crystal; symmetry; system; functional; remark; result; measured
plumbous oxide (PbO); -; 2D slab; DFT (PBE); -; ionisation energy 4.7 eV; -
rhombohedral TiW; R3, rhombohedral; -; r2SCAN meta-GGA; -; theoretical bandgap 0.0 eV; -
HfTiSe2Te2; -; 2D slab, -1% biaxial strain in its plane; r2SCAN meta-GGA; doubtful; WF 5.0 eV; -
BaPbTi2O6; Pm; -1.5% biaxial strain in the (001) plane, other dimensions held; DFT (PBE); -; hole eff. mass (directional harmonic avg.) 0.594 mₑ; -
SnPbGe2; P-4m2; -; DFT (PBEsol); -; "C33 68.44 GPa; C44 30.77 GPa"; -
rhombohedral Cd3Zn2Se5; R3m, rhombohedral; +1% biaxial strain in the (11-20) plane; SevenNet-0 (machine-learned potential); -; "strain energy 1.298 meV per atom; avg. in-plane stress (+ = tension) 0.755 GPa"; -
RbScO2; P63/mmc; -3% biaxial strain in the (0001) plane; PET-MAD-S 1.6 (machine-learned potential); -; "strain energy 23.69 meV per atom; avg. in-plane stress (+ = tension) -9.110 GPa"; -
trigonal In3GaSe4; P3m1, trigonal; +1% biaxial strain in the (10-10) plane; PBE+D3(BJ); doubtful: the gap is so narrow that the bands may be inverted; conduction-band effective mass 0.07 mₑ; -
tetragonal HfZrGe2O8; P422, tetragonal; -1.2% biaxial strain in the (001) plane; PET-OMAD-S (machine-learned potential); -; atomic volume 10 Å³ per atom; -
half-Heusler ScNiBi; -; -2.4% biaxial strain in the (001) plane; DFT (PBE); -; "volumetric mass density 8.790 g cm⁻³; nearest-neighbor distance averaged over all atoms 2.678 angstrom; shortest Bi nearest-neighbour distance 2.678 angstrom; longest Bi bond length in the first coordination shell 2.678 angstrom; out-of-plane strain ε⊥ for the (001) orientation 1.567 %"; -
rhombohedral Co4GeSi3; R3, rhombohedral; -3% biaxial strain in the (10-10) plane; PET-MAD-S 1.6 (machine-learned potential); -; atomic volume 10 Å³ per atom; -
Ba2ZrSnO6; P4/mmm; at 8 GPa; r2SCAN meta-GGA; -; theoretical direct band gap 3.782 eV; BaZr0.5Sn0.5O3 (alloy, Pm-3m) at ambient pressure: band gap = 4.2 eV (UV-vis diffuse reflectance at room temperature)
Sn2SSe; -; sheet; rev-vdW-DF2; doubtful; E_vac − E_CBM 3.4 eV; -
diamond (carbon); -; -; DFT-LDA; without LO-TO splitting; highest optical phonon frequency at Γ 1340 1/cm; highest zone-centre phonon = 1332 cm⁻¹ (diamond, single crystal, Raman)
cubic GaB3P4; P-43m, cubic; -; DFT (PBE); -; atomic volume 14 Å³ per atom; -
CaCu5-type SrCu5; -; -2% biaxial strain in the (0001) plane; DFT-LDA; doubtful; "average DOS within approximately ±0.2 eV of the Fermi level 0.479 states/eV per atom; strain energy 5.073 meV per atom"; -
NiCu2Ru; P4/mmm; -; DFT (PBE); -; softest optical mode frequency at q = 0 (negative if unstable) 149.7 1/cm; -
La4TeS3O4; Cm; +0.5% biaxial strain in the (100) plane; DFT (PBE); -; "a 6.014 angstrom; lattice parameter b 13.66 angstrom; cell length c 6.091 angstrom; volumetric mass density 5.598 g cm⁻³; nearest-neighbor distance averaged over all atoms 2.357 angstrom; shortest S nearest-neighbour distance 2.143 angstrom"; -
trigonal Hf2ZrS6; P-3m1, trigonal; +3% shear strain between [11-20] and [1-100]; PBE+D3(BJ); -; theoretical bandgap 0.7 eV; -
orthorhombic ZnGeCSe; I212121, orthorhombic; +4.5% biaxial strain in the (100) plane; DFT (PBEsol); -; atomic volume 17 Å³ per atom; -
orthorhombic La2Ni7As4; Pmn21, orthorhombic; -; DFT (PBE); -; net magnetization 0.0 μB/atom; -
monoclinic NbMoGe2Si2; Pm, monoclinic; -; DFT (PBE); -; average DOS within approximately ±0.4 eV of the Fermi level 0.340 states/eV per atom; -
rhombohedral CoFe; R-3m, rhombohedral; -; DFT (PBEsol); -; atomic volume 11 Å³ per atom; CoFe (Pm-3m): volume = 11.66 Å³/atom (diffraction)
tetragonal Ca3NiReSe7; I4mm, tetragonal; -; DFT (PBEsol); -; "a 4.124 angstrom; cell length c 32.09 angstrom; volumetric mass density 5.587 g cm⁻³; nearest-neighbor distance averaged over all atoms 2.572 angstrom; shortest Re nearest-neighbour distance 2.442 angstrom; longest Re bond length in the first coordination shell 2.450 angstrom"; -
tetragonal niobium(III) nitride (NbN); I41md, tetragonal; -; DFT-LDA; -; "volumetric mass density 8.462 g cm⁻³; nearest-neighbor distance averaged over all atoms 2.194 angstrom; a 2.870 angstrom; cell length c 10.19 angstrom; average distance from the N site to its 6 nearest neighbors 2.208 angstrom"; NbN (B1 (NaCl), Fm-3m): density = 8.43 g/cm³
tetragonal WRhCo2; P4/mmm, tetragonal; -; PET-OMat-S (machine-learned potential); -; "C44 178.6 GPa; Poisson's ratio (Voigt–Reuss–Hill average) 0.273; isotropic aggregate VP 5.710 km s⁻¹; transverse elastic wave velocity in the polycrystal 3.189 km s⁻¹; θD^el 454.2 K"; -
BeZnS2; P3m1; -; DFT (PBEsol); -; conduction-band effective mass 0.46 mₑ; -
orthorhombic SnSi; I212121, orthorhombic; -; GFN1-xTB (tight binding); doubtful: it relaxed to a cell whose proportions differ from the given one's by over 8%; atomic volume 25 Å³ per atom; -
rhombohedral AuBiAsCl; R3m, rhombohedral; -; DFT (PBE); -; atomic volume 28 Å³ per atom; -
Sc2InGaO6; R3; +1.2% uniaxial strain along [11-20]; MACE-MPA-0 (machine-learned potential); -; atomic volume 12 Å³ per atom; -
Hf2ZrSiO8; Amm2; -; DFT (PBE); doubtful: it includes the strain energy of another functional's geometry; formation energy -3.1 eV/atom; -
TbCr6Si6; P6/mmm; -; DFT (PBE); -; "a 4.990 angstrom; cell length c 8.109 angstrom"; -